[HSE12s] ZrTiB4 in P6/mmm, (11-20) surface, 9.3 Å film: calculated electronic band gap = 0.00 eV
[HSE06] AlGa₃BAs₅(010) surface in Cm, t_film = 3.9 Å: calculated electronic band gap = 2.26 eV
[HISS] MgZn2O3 in P-3m1, (11-20) surface, 7.5 Å film: calculated electronic band gap = 2.83 eV [experiment: MgZn2O3 (alloy, P63mc): band gap = 3.99 eV (film, optical transmission)]
[HSE06] TiEuO₃Cl in C2/m (remark: doubtful): calculated electronic band gap = 3.16 eV
[HSEsol] InWO₄ in Cmmm: calculated electronic band gap = 0.00 eV
[r2SCAN+rVV10] zincblende boron monophosphide(110) surface, t_film = 14.4 Å: calculated electronic band gap = 0.60 eV [experiment: bulk BP (F-43m): band gap = 2.0 eV (300 K)]
[mBEEF] Mo₂W₃V₃(100) surface in Immm, t_film = 7.7 Å: calculated electronic band gap = 0.00 eV
[TASK] Mg₃SSe₂(010) surface in Cc, t_film = 6.2 Å: calculated electronic band gap = 4.53 eV
[rev-vdW-DF2] Zn₃Ag₂Rh in P4/mmm: calculated electronic band gap = 0.00 eV
[HSE06] Sn₂Lu, (001) film, thickness: approx. 8 Å: calculated electronic band gap = 0.00 eV
[HSE06] Mo₅NbTi(100) surface in Fmm2, t_film = 7.9 Å: calculated electronic band gap = 0.00 eV
[PBEsol] AlVO₃(100) surface in P2₁/m, t_film = 19.6 Å (remark: not the ground state): calculated electronic band gap = 0.00 eV
[HSE06] Sn₂RhCa, (001) film, ~15 Å thick, outermost Sn replaced by Pb: calculated electronic band gap = 0.00 eV
[HISS] CoZr₂Ge in P2₁/m: calculated electronic band gap = 0.00 eV
[r²SCAN] PdFeSb₄(001) surface in P2₁/c, t_film = 9.6 Å: calculated electronic band gap = 0.00 eV
[HSE06] RhMg₂Ca₈ in C2/m: calculated electronic band gap = 0.00 eV
[HSE06] In₂AgSc₃(110) surface in P4/mmm, t_film = 9.5 Å: calculated electronic band gap = 0.00 eV
[HSEsol] Al₃PAs₂(10-10) surface in P6₃mc, t_film = 6.9 Å: calculated electronic band gap = 2.26 eV
[HSE06] MnSn₂Te₄(110) surface in C2/m, t_film = 11.7 Å: calculated electronic band gap = 0.00 eV
[PBEsol] Sn₂Pb₅S₇(001) surface in P-1, t_film = 9.2 Å: calculated electronic band gap = 0.62 eV
[LDA] Zn₅NiSc₆(010) surface in Cmmm, t_film = 6.9 Å: calculated electronic band gap = 0.00 eV
[HISS] La4Cu2O in I4/mmm, (100) surface, 12.3 Å film: calculated electronic band gap = 0.00 eV
[HSE06] SnPb₂TeSe₂ in Cm: calculated electronic band gap = 0.59 eV
[LDA] AlTi₃C in R-3m: calculated electronic band gap = 0.00 eV
[HSE06] AlCu₂Y₃(110) surface in P4/mmm, t_film = 4.9 Å: calculated electronic band gap = 0.00 eV
[HSE06] BaNCOI(001) surface in Pnma, t_film = 17.7 Å: calculated electronic band gap = 4.99 eV
[HSE06] MgZrAl, (10-10) film, about 14 Å thick (on the ordered crystal's own axes): calculated electronic band gap = 0.00 eV
[HSE06] In₂Pt(101) surface in I4/mcm, t_film = 6.4 Å: calculated electronic band gap = 0.00 eV
[HSE06] RhTa₈(110) surface in I4/mmm, t_film = 13.6 Å: calculated electronic band gap = 0.00 eV
[HSEsol] SnPb₃S₄(010) surface in P2₁/m, t_film = 8.3 Å: calculated electronic band gap = 1.92 eV
[r²SCAN] Sn₄Mo₃ReW₄ in Amm2: calculated electronic band gap = 0.00 eV
[rVV10] Sn₄Se₃STe₄ in Cm: calculated electronic band gap = 0.00 eV